Calculated properties

Crystal & Space group & Case & observed & Functional & Remark & Result \\
\hline
Al3GaSb2Bi2 & Fmm2 & - & - & PET-OMat-S (machine-learned potential) & - & average volume per atom 32 Å³ per atom \\
SrMgZnGa$_2$ & I$\bar{4}$m2 & under an applied pressure of 2 GPa & - & DFT-PBEsol & without LO-TO splitting & highest Γ-point phonon frequency 262 cm^-1 \\
MgCd4S2Se3 & R3m & -3% uniaxial strain along [0001] & - & r2SCAN+rVV10 & - & E(ε) − E(0) 4.652 meV per atom; uniaxial tensile stress (negative in compression) -1.818 GPa \\
Zr$_3$C & R$\bar{3}$c & - & - & DFT-PBEsol & - & B$_0$ 130 GPa \\
Ba2SnF8 & C2/m & - & - & PET-MAD-S 1.6 (machine-learned potential) & - & B$_0$ 49 GPa \\
Sc$_3$Pt$_2$Al & Immm & -1% equibiaxial strain in (001) & - & DFT-HSE06 & - & mean density of states in a window of roughly ±0.2 eV centred on E$_F$ 0.465 states/eV per atom; E(ε) − E(0) 2.078 meV per atom; average in-plane stress (tensile positive) -1.801 GPa \\
SrCa$_3$O$_4$ & Pm$\bar{3}$m & - & - & OFR2 & - & calculated bandgap energy 3.5 eV \\
rhombohedral boron nitride & - & - & BN (hexagonal layered, P63/mmc): smallest direct gap = 6.36 eV (film, 300 K, photocurrent excitation spectroscopy) & DD-r2SCANH & - & calculated lowest direct bandgap 7.255 eV \\
ScRh2Pt & P4/mmm & - & - & DFT-HSE06 & - & average volume per atom 15 Å³ per atom \\
VMn$_2$ & I4/mmm & - & - & DFT-PBEsol & - & Debye temperature from elastic constants 582.1 K \\
Sr2CaIn3Bi6 & C2/m & +3% shear strain between [001] and [010] & - & DFT-HSE06 & - & mean density of states in a window of roughly ±0.4 eV centred on E$_F$ 0.387 states/eV per atom; E(ε) − E(0) 1.008 meV per atom; shear stress 0.370 GPa \\
SrRhAl4Si2 & P4/mmm & - & - & SG4 & - & calculated bandgap energy 0.0 eV \\